Simulation summary

Within DFT-r2SCAN, Na2LiAg3C6 (space group R32) is found to have a lowest optical phonon at the zone centre (negative if imaginary) of 36.27 cm⁻¹, a mean electronic relative permittivity of 3.577, a long-wavelength refractive index (mean over directions) of 1.891 and a birefringence (extraordinary less ordinary index) of 0.467.
Within DFT (LDA), WP2 (space group C2/m) (+1.5% uniaxial strain along [100]) is found to have a density of states within about 0.2 eV of the Fermi level of 0.306 states/eV per atom.
W3MoS2Se6 (space group P3m1) (+0.75% biaxial strain in the (0001) plane) was studied in r²SCAN+D3(BJ), where its volume equals 20.1 Å³ per atom.
Within DFT-r2SCAN, BaNi2Ti2O7 (space group I4/mmm) (remark: not the ground state) is found to have a formation energy of -2.59 eV per atom.
Within Stillinger-Weber (force field), CdHg2SeTe2 (space group P3m1) is found to have a shear modulus (Hill average) of 17.44 GPa, a Young's modulus (Hill average) of 46.36 GPa, an elastic constant C11 of 71.08 GPa, an elastic constant C12 of 33.96 GPa, an elastic constant C13 of 30.95 GPa and an elastic constant C33 of 72.37 GPa.
beta-MoGe2 (-3.6% uniaxial strain along [100], other dimensions held) was studied in DFT (LDA), where its calculated band gap equals 0.00 eV. In experiments on unstrained MoGe2 (phase not stated), the band gap is 0 eV (metallic, no gap).
Within DFT-r2SCAN, fcc Pt is found to have a density of states within about 0.4 eV of the Fermi level of 1.482 states/eV per atom, a Drude plasma energy (mean over directions) of 8.848 eV and a resistivity times mean free path, ρλ (mean over directions) of 3.613 10⁻¹⁶ Ω m². As measured, Pt (Fm-3m) has a plasma energy of 5.15 eV (Drude fit by eye to infrared optical constants).
Within SCAN+rVV10, Ca3Al2As4 (space group C2/c) (+1.2% biaxial strain in the (010) plane) is found to have a calculated smallest direct gap of 1.433 eV.
Within DFT-PBEsol, BeZn3S2Te2 (space group Amm2) is found to have a volume of 21.9 Å³ per atom.
Sr2AgZn (space group Amm2) was studied in DFT-r2SCAN, where its density of states within about 0.2 eV of the Fermi level equals 0.663 states/eV per atom, its mean Fermi velocity equals 4.429 10⁵ m/s, its Drude plasma energy (mean over directions) equals 3.900 eV and its resistivity times mean free path, ρλ (mean over directions) equals 19.70 10⁻¹⁶ Ω m².
Sr2PdCuN (space group P4/mmm) was studied in DFT (LDA), where its volume equals 19.3 Å³ per atom.
Al2B2P3Sb (space group R3m) was studied in PET-MAD-S 1.6 (machine-learned potential), where its bulk modulus equals 98 GPa.
Within DFT-PBEsol, La2Ag3AuSi4 (space group C222) is found to have a longitudinal speed of sound in a polycrystal of 4.941 km/s, a transverse speed of sound in a polycrystal of 2.798 km/s and an elastic Debye temperature of 346.8 K.
Within LAK, BaTeSe2 (space group P4mm) (+2% biaxial strain in the (001) plane) is found to have an energy relative to the unstrained cell of 10.23 meV/atom and a mean in-plane stress, positive in tension of 2.416 GPa.
Ca2Sc2O5 (space group P4/mmm) was studied in DFT-r2SCAN, where its volume equals 13.5 Å³ per atom.
VNb2C2 (space group R-3m) was studied in r²SCAN+D3(BJ)+SOC, where its density of states within about 0.2 eV of the Fermi level equals 0.404 states/eV per atom.
Within DFT-PBEsol, MgGa2Te2Se2 (space group C2) is found to have a static dielectric constant of 11.1.
Within WC, MoRhAl (space group I4mm) is found to have a calculated band gap of 0.00 eV.
ZrIrP (space group F-43m) was studied in rSCAN, where its calculated smallest direct gap equals 1.199 eV.
Cs2Rb2NaLi3S4 (space group Fmm2) was studied in PET-OMat-S (machine-learned potential), where its lowest optical phonon at the zone centre (negative if imaginary) equals 56.96 cm⁻¹.
Within DFT-PBEsol, RbAgO2 (space group Cmcm) is found to have a formation energy of -0.72 eV per atom.
Cu2ZnSnSe3Te (space group Cm) (+2.4% biaxial strain in the (001) plane, other dimensions held) was studied in DFT-PBEsol, where its density of states within about 0.2 eV of the Fermi level equals 0.107 states/eV per atom, its energy relative to the unstrained cell equals 10.87 meV/atom and its mean in-plane stress, positive in tension equals 2.862 GPa.
Sn2TiSe6 (space group C2/m) was studied in vdW-DF2, where its formation energy equals -0.49 eV per atom.
Within MACE-MPA-0 (machine-learned potential), MnGa4 (space group Im-3m) (+1% biaxial strain in the (111) plane) is found to have a volume of 18.2 Å³ per atom.
Within mBEEF, ScHfRh2 (space group Fm-3m) is found to have a volume of 16.7 Å³ per atom.
Within DFT-PBEsol, MgSiPSb (space group I2_12_12_1) (on the lattice of MgSiPAs) (remark: without LO-TO splitting) is found to have a highest zone-center phonon of 508 cm⁻¹.
Ge3S3SeTe2 (space group P31m) (on the lattice of Hf3S3SeTe2) was studied in rev-vdW-DF2, where its density of states within about 0.2 eV of the Fermi level equals 0.655 states/eV per atom.
Within PET-OMAD-S (machine-learned potential), SrCa2Se3 (space group P-3m1) is found to have an elastic constant C44 of 38.44 GPa, a Poisson's ratio (Hill average) of 0.236, a longitudinal speed of sound in a polycrystal of 4.600 km/s, a transverse speed of sound in a polycrystal of 2.702 km/s and an elastic Debye temperature of 298.4 K.
Sr2GeS4 (space group P2_1/m) was studied in DFT-r2SCAN, where its volume equals 25.4 Å³ per atom.
Within DFT-HSE06, post-perovskite MgGeO3 is found to have a volume of 9.1 Å³ per atom. In experiments on MgGeO3 (C2/c), the volume is 10.88 Å³/atom (293 K, diffraction).
Lu5In (space group P4/mmm) was studied in HISS, where its calculated band gap equals 0.00 eV.
Within DFT-PBEsol, CoSi (space group Pnma) (remark: without LO-TO splitting) is found to have a highest zone-center phonon of 465 cm⁻¹. In experiments on CoSi (P213), the highest zone-centre phonon is 420 cm⁻¹ (single crystal, infrared reflectivity).